Calculated properties

| compound | space group | system | theory | result | experiment |
|---|---|---|---|---|---|
| Cd₃MgZn₂O₆ | P31m, No. 157 | (10-10) slab, 15.2 Å slab | DFT (r2SCAN) | ionization potential 5.82 eV | - |
| α-CsReO4 | I41/amd | (001) surface, 11.0 Å film | DFT (PBEsol) | theoretical smallest direct gap 4.265 eV | - |
| Hf3TiSi2Ge2 | Fmmm | - | DFT (PBE) | density of states within about 0.4 eV of the Fermi level 0.540 states/eV per atom; energy of mixing from Ti2SiGe and Hf2SiGe in the Pmmm structure 15.74 meV/atom | - |
| Th₂SbN₂ | I4/mmm, No. 139 | at a (001) biaxial strain of -2% | DFT (PBEsol) | lattice constant a 3.930 Å; lattice constant c 13.88 Å | unstrained Th2SbN2 (I4/mmm): a = 4.049, c = 13.57 Å (X-ray diffraction) |